NiCoGe (I4mm) by HSE06 (remark: doubtful: it relaxed to a cell whose proportions differ from the given one's by over 8%) => theoretical bandgap 0.0 eV
Cu4InGaAl2S8 (Amm2), -2% uniaxial strain along [100] by PBEsol+D3 => theoretical bandgap 0.9 eV
BaSrZrTiO$_6$ (F-43m), +1.5% uniaxial strain along [001] by PET-OMAD-S (machine-learned potential) => elastic strain energy 2.369 meV per atom, uniaxial tensile stress (negative in compression) 3.768 GPa
BeCu$_2$TiSe$_4$ (I-42m) by HSE06 => theoretical minimum direct band gap 1.815 eV
B$_4$P$_3$Sb (Amm2) by r2SCAN => aggregate shear-wave velocity V$_S$ 5.852 km/s, Debye temperature from elastic constants 809.4 K
CaLa$_5$S$_8$ (I-4) by PET-OMat-S (machine-learned potential) => elastic stiffness constant C$_{44}$ 26.50 GPa, VRH Poisson's ratio 0.296, v$_L$ (polycrystal) 4.695 km/s, aggregate shear-wave velocity V$_S$ 2.526 km/s, Debye temperature from elastic constants 292.3 K
YZnGa (Imm2) by PET-OMAD-S (machine-learned potential) => polycrystalline shear modulus in the Voigt-Reuss-Hill approximation 56.11 GPa, isotropic Young's modulus in the Voigt–Reuss–Hill (VRH) scheme 134.7 GPa, energy difference ΔE with respect to the P63/mmc phase -5.71 meV per atom, VRH Poisson's ratio 0.200, v$_L$ (polycrystal) 4.816 km/s, aggregate shear-wave velocity V$_S$ 2.948 km/s
VGeO$_4$ (Cmmm) by PBEsol+DMFT => theoretical bandgap 0.0 eV
Rb$_2$Se$_5$ (C2/m) by HSE06 => theoretical minimum direct band gap 1.873 eV, hole effective mass m$_h$* harmonically averaged over directions 0.571 m_e
La$_2$SbSe (Fd-3m) by r2SCAN => average volume per atom 32 Å^3/atom
HfWAg (P4/nmm) by PBEsol => incompressibility 177 GPa
YBa$_2$Ag$_3$O$_6$ (P4/mmm), at 16 GPa by HSE06 => theoretical bandgap 0.0 eV
C9H3Cl2NO2S (C2/c), at 4.5 GPa by r2SCAN+D3(BJ) => average volume per atom 11 Å^3/atom; vs lab value: C9H3Cl2NO2S (C2/c) at ambient pressure: volume = 13.11 Å³/atom (120 K, diffraction)
ScTiCu (P-62m) by BEEF-vdW (remark: doubtful: it includes the strain energy of another functional's geometry) => formation enthalpy 0.0 eV/atom
RuAgF$_6$ (P-31c), at 20 GPa by HSE06 => (V − V$_0$)/V$_0$ -36.71 %
C$_2$H$_6$Cl$_5$TaTe (Cmc2$_1$), at 3 GPa by LDA => hole effective mass m$_h$* harmonically averaged over directions 1.268 m_e
CsErCdTe$_3$ (Cmcm), -0.75% uniaxial strain along [001] by HSE06 => net spin moment 0.5 μB/atom
KLi4Rb3Te4 (No. 107), (001) plane strained biaxially by -1.5% by HSE06 => length of lattice vector a 6.849 Å, lattice parameter c 16.05 Å, density 3.679 g cm⁻³, mean nearest-neighbor separation 3.105 Å, smallest first-neighbour distance of rubidium 3.622 Å, maximum first-shell bond length around rubidium 3.801 Å
Na4HgP2 (R-3m), +1.5% uniaxial strain along [0001] by LDA => theoretical bandgap 0.7 eV
AuAsTe (C2/c) by rMS-RPBEl => theoretical minimum direct band gap 0.748 eV
BaGeBr$_6$ (Fm-3m) by HSE12 => theoretical bandgap 2.2 eV
In$_2$SnGeGa$_2$Se$_6$ (Amm2), +1.5% biaxial strain in the (001) plane by HSE06 => DOS within ~0.4 eV of E$_F$ 0.337 states/eV per atom
Ba2SrUO6 (Fm-3m) by HSE06 => length of lattice vector a 8.891 Å, density 6.581 g cm⁻³, mean nearest-neighbor separation 2.309 Å; vs lab value: a = 8.84 Å (cubic ordered perovskite, cubic or slightly distorted cubic)
Au8In (I4/mmm) by PET-OMat-S (machine-learned potential) => formation enthalpy -0.1 eV/atom
C$_6$H$_{11}$AuCl$_2$S$_3$ (P2$_1$2$_1$2$_1$), +2% uniaxial strain along [001] by r2SCAN+D3(BJ)-ATM => average electron effective mass 2.50 m_e
CrIr (P4/mmm) by PBEsol => density 15.87 g cm⁻³, mean nearest-neighbor separation 2.614 Å, length of lattice vector a 2.645 Å, lattice parameter c 3.653 Å, average of the 12 shortest interatomic distances from the Ir site 2.624 Å
Fe$_2$CrMn (Fm-3m) by SOGGA11 => formation enthalpy 0.1 eV/atom
TiTaFeCo (F-43m), -3% biaxial strain in the (001) plane, other dimensions held by PBEsol => net spin moment 0.4 μB/atom
RbKCu$_2$C$_4$ (P-4m2), at 4 GPa by HSE06 => theoretical bandgap 2.7 eV
Ru5Ge (Cmmm) by PET-OMat-S (machine-learned potential) => softest optical mode frequency at q = 0 (negative if unstable) 42.58 cm⁻¹
WAl$_2$ (P6$_4$22), at 6 GPa by r2SCAN => DOS within ~0.2 eV of E$_F$ 0.677 states/eV per atom
Ta$_{11}$NbCr$_4$ (Pm-3m), -1% uniaxial strain along [111] by MS-B86bl => DOS within ~0.4 eV of E$_F$ 1.206 states/eV per atom